With B3PW91, we obtain for CuInSSe [I212121] a calculated band gap of 1.30 eV. Experimentally, CuInSSe (alloy, I-42d) has a band gap of 1.2 eV. With WC, we obtain for B19 RhMo [Pmma] a calculated band gap of 0.00 eV. Measurements on RhMo (phase not stated) find a band gap of 0 eV (a metal, no gap). Calculations on NaAgCdSiS2Se2 [P1] with DFT (r2SCAN) yield a calculated band gap of 1.58 eV. With hybrid DFT (HSE06), we obtain for chromium monoboride (CrB) [Cmcm] (strained +2.4% in shear between [100] and [010]) a calculated band gap of 0.00 eV. In experiments on unstrained CrB (orthorhombic, Bf type, Cmcm), the band gap is 0 eV (metallic, no gap). Calculations on Mg2SeI2 [P-3m1] (fixed Mg2SeBr2 cell) with r2SCAN+D3(BJ) yield a calculated band gap of 2.83 eV. Calculations on Ta6CSb [R-3] with optB88-vdW yield a calculated band gap of 0.00 eV. Calculations on AlZnRh2 [Fm-3m] (+1% strain applied along the [001] axis) with hybrid DFT (HSE06) yield a calculated band gap of 0.00 eV. Calculations on AuPdSn [Imm2] with HISS+SOC (remark: doubtful: it relaxed to a cell whose proportions differ from the given one's by over 8%) yield a calculated band gap of 0.00 eV. Calculations on Bi3ScAs4O16 [P2] with GW (G0W0 from r2SCAN) yield a calculated band gap of 4.67 eV. With LDA+SOC, we obtain for ZrPt2SSe5 [P3m1] (+2.25% uniaxial strain along [0001]) a calculated band gap of 0.00 eV. With LMBJ, we obtain for Sc2Ca2O5 [C2/m] a calculated band gap of 5.01 eV. With hybrid DFT (HSE06), we obtain for Ga2NAs [P3m1] (-1% (0001) biaxial strain) a calculated band gap of 0.00 eV. Calculations on chalcopyrite ZnSnP2 [I-42d] (at 1 GPa) with revTPSS yield a calculated band gap of 1.03 eV. As measured, ZnSnP2 (I-42d) at ambient pressure has a band gap of 1.62 eV. With DFT (PBEsol), we obtain for Mg2Cd2STe3 [P3m1] a calculated band gap of 1.09 eV. With r2SCANh, we obtain for Ga5P3As2 [R3m] (on the lattice of In5P3As2) a calculated band gap of 0.24 eV. Measurements on unstrained GaAs0.4P0.6 (alloy, F-43m) find a band gap of 2.1 eV (300 K). Calculations on Pb2Sn2S2TeSe [Pm] with rVV10 yield a calculated band gap of 0.58 eV. With PBE0, we obtain for NaAlAsH [P63mc] (at 9 GPa) a calculated band gap of 3.30 eV. Calculations on ordered Mg0.25Cd0.75Te [P-43m] with DFT (PBEsol) yield a calculated band gap of 1.05 eV. With HLE17, we obtain for ZrHfBa2O6 [P4/mmm] (-2.4% (001) biaxial strain) a calculated band gap of 3.80 eV. With r2SCAN+D3(BJ)+SOC, we obtain for SnCdCu2Se2S2 [Fmm2] a calculated band gap of 0.21 eV. Calculations on InAlSb2 [R3m] (+1.6% uniaxial strain along [11-20]) with DFT (PBEsol) yield a calculated band gap of 0.25 eV. Calculations on Sn2Ta3Hf3 [R32] with HSEsol yield a calculated band gap of 0.00 eV. Calculations on VPb2O4 [I4/mmm] (fixed Ba2VO4 cell) with hybrid DFT (HSE06) yield a calculated band gap of 1.89 eV. Calculations on GaMoZrHf [P4mm] with HISS yield a calculated band gap of 0.00 eV.